KAuF4 (I4/mcm): theory against experiment

### Lattice constant a
| source | value | notes |
|---|---|---|
| lab | 5.99 Å | powder diffraction |
| HSE06 | 6.131 Å | calculated |
| PBE | 6.218 Å | calculated |
| PBEsol | 6.028 Å | calculated |